First-principles data

PBE gives magnesium hafnium titanium oxide (MgHfTiO5) [Amm2, orthorhombic] ((100) in-plane biaxial strain of -3%, no out-of-plane cell relaxation) a calculated band gap of 3.24 eV.
GFN1-xTB (tight binding) gives C3Ge2Si4Zr [R3m, rhombohedral] (at 9 GPa) (remark: doubtful: this method may have relaxed the cell to another structure than the given one) a calculated band gap of 0.00 eV.
AM05 predicts that ruthenium palladium germanide (RuPdGe) [P4/nmm, tetragonal] has a calculated band gap of 0.00 eV.
r2SCAN+rVV10 predicts that defect chalcopyrite cadmium gallium selenide [I-4, tetragonal] has a calculated band gap of 1.74 eV. When CdGa2Se4 (I-4) is measured, the band gap is 2.43 eV.